DFT results

crystal  symmetry  case  method  remark  top optical phonon [cm⁻¹]  lab value
Ca2TlIO6  #146  -  r2SCAN  without LO-TO splitting  689  -
InAl3P2Sb2  #8  -  LDA  without LO-TO splitting  394  -
skippenite (Bi2Se2Te)  -  +2.4% shear strain between [1-100] and [11-20]  rVV10  without LO-TO splitting  158  unstrained Bi2Se2Te (rhombohedral tetradymite-type, R-3m): highest zone-centre phonon = 159 cm⁻¹ (300 K, polarised micro-Raman)
chalcopyrite ZnSnP2  I-42d  +1.6% uniaxial strain along [001], other dimensions held  HSE06  without LO-TO splitting  354  -